Computed values

| formula | symmetry | case | functional | remark | result | measured |
|---|---|---|---|---|---|---|
| orthorhombic SnGeSeTe | Pmc2₁ | nanosheet, 1L nanosheet | LDA | doubtful | VBM depth below vacuum 4.55 eV | - |
| B2 AlRu | - | - | r2SCAN | - | cell volume per atom 13.3 Å^3/atom | volume = 13.39 Å³/atom (diffraction) |
| cubic GaP | - | - | RPBE | - | cell volume per atom 21.8 Å^3/atom | volume = 20.24 Å³/atom (diffraction) |
| Bi₂SSeTe | - | nanosheet | HSE06 | - | calculated electronic band gap 1.55 eV | - |
| orthorhombic SiSe₂ | Ibam | - | PBE+D3(BJ) | - | lattice constant a 5.849 angstrom; lattice parameter b 9.427 angstrom; unit-cell parameter c 5.840 angstrom | a = 5.998 Å (structure determination, on the paper's own axes) |
| monoclinic Cd₂SeTe | Cm | Sb on the Se site (Sb(Se)) (site 3 of 3), dopant: Sb, 11.1% | PBE | - | calculated largest gap near EF 0.313 eV; calculated E_gap (HOMO-LUMO) 0.000 eV | - |
| BaCl₂ | - | slab cut parallel to the (101̄0) plane, ≈14 Å thick, Cl → I substitution at the outermost Cl sites | PBEsol+SOC | - | EA 2.91 eV | - |
| cubic SnSi₃C₄ | P4̄3m | - | LDA | - | hole eff. mass (directional harmonic avg.) 0.582 m0; isotropic shear modulus μ (Hill approximation) 164.6 GPa; Young's modulus (Voigt–Reuss–Hill average) 389.6 GPa; highest Gamma-point phonon wavenumber of the calculated cell 800.8 cm-1; formation energy referenced to the F4̄3m phases of SiC and SnC 84.36 meV atom⁻¹; Poisson's ratio (Hill) 0.183 | - |
| tetragonal Rb₄HCl₃ (110) | P4/mmm | thickness t = 16.1 Å | PBEsol | - | VBM depth below vacuum 3.91 eV | - |
| BiSbSTe2 | R3m | - | PBE+D3(BJ) | - | calculated smallest direct gap 0.413 eV | - |
| CdZnTe2 | P3m1 | (11-20) surface, 6.6 Å film | PBE0@PBE | - | VBM depth below vacuum 6.32 eV | - |
| ZrWO4 | Pc | - | PBEsol | - | theoretical density 8.575 g/cm³; average nearest-neighbour interatomic distance 2.039 angstrom; lattice constant a 5.036 angstrom; lattice parameter b 5.017 angstrom; unit-cell parameter c 5.326 angstrom; ∠(a, c) of the conventional cell 102.6 deg | - |
| hexagonal Cs₆O₂ICl (112̄0) | P6̄m2 | thickness t = 8.1 Å | HSE06@PBE | - | VBM depth below vacuum 3.76 eV | - |
| orthorhombic Nb₂TaZrHfN₅ | Imm2 | - | r2SCAN | - | enthalpy of formation -1.48 eV/atom | - |
| rhombohedral BiI₃ | - | nanosheet, 1L nanosheet | PBE+D3(BJ) | - | conduction-band effective mass 0.37 m0 | - |
| monoclinic Ag₁₀SbPS₈ | Cm | - | PBE+rVV10L | doubtful: it includes the strain energy of another functional's geometry | formation energy referenced to the Cmc21 phases of Ag₅SbS₄ and Ag₅PS₄ 2.757 meV atom⁻¹ | - |
| orthorhombic SiGeO₄ | C222₁ | - | MACE-MPA-0 (machine-learned potential) | - | cell volume per atom 15.7 Å^3/atom | - |
| cubic Ga₃AlN₄ | P4̄3m | - | PBEsol+D3(BJ)-ATM | - | highest Gamma-point phonon wavenumber of the calculated cell 703.5 cm-1; formation energy referenced to the F4̄3m phases of AlN and GaN 1.256 meV atom⁻¹ | - |
| TiSnSe4 | P2/m | Bi substituting for Sn, 1 in 4 | LDA | - | substitutional energy 0.40 eV | - |
| tetragonal FeTe | P4/nmm | neutral Fe vacancy, 32-atom cell | r2SCAN+rVV10 | doubtful | net magnetic moment of the simulation cell (spin only) 40.89 μB | - |
| fluorite-type In₂Au (111) | - | thickness t = 11.6 Å | LDA | doubtful: it includes the strain energy of another functional's geometry | surface energy per unit area 0.76 J m-2 | - |
| trigonal WN | P3̄m1 | neutral N-site vacancy (V(N)), 36-atom simulation cell | PBEsol | - | mean outward displacement of first-shell atoms from the defect site -0.011 angstrom; largest displacement of a host atom 0.026 angstrom | - |
| fcc La (001) | - | thickness t = 15.3 Å | PBEsol | - | surface energy per unit area 0.82 J m-2 | - |
| rhombohedral NbTaLi₂O₆ | R3̄ | Mo on the Ta site (Mo(Ta)), 1 out of 4 | PBE | - | substitutional energy 3.65 eV | - |
| monoclinic SnZrS₄ | P2/m | - | PET-OMat-S (machine-learned potential) | doubtful: it includes the strain energy of another functional's geometry | enthalpy of formation -0.89 eV/atom | - |
| W3Re | Immm | (010) surface, 4.4 Å film | EAM (force field) | - | surface energy per unit area 2.29 J m-2 | - |
| monoclinic Al₂GaBN₄ | Pm | neutral N-site vacancy (V(N)) (next to 4 Al), 32-atom simulation cell | rev-vdW-DF2 | - | calculated largest gap near EF 2.243 eV; calculated E_gap (HOMO-LUMO) 0.000 eV | - |
| CdZnO2 | P3m1 | (11-20) surface, 3.4 Å film | PBE | - | EA 4.41 eV | - |
| monoclinic Ti₃HfO₈ | Cm | Bi on the Ti site (Bi(Ti)) (site 1 of 3), 1 out of 9 | vdW-DF | - | net magnetic moment of the simulation cell (spin only) 1 μB; largest on-site spin moment 0.166 μB | - |
| cubic NiNbSi (110) | F4̄3m | thickness t = 9.9 Å | r2SCAN | - | WF 4.64 eV | - |
| trigonal Ga₂PSb | P3m1 | Te on the Sb site (Te(Sb)), 1 out of 9 | PBE | doubtful | electronic DOS in a window of about ±0.4 eV centered on the Fermi energy 0.123 states/eV per atom | - |
| monoclinic Al₂In₄Se₃S₃ | Cm | - | HSE06@PBE | - | calculated electronic band gap 1.89 eV | - |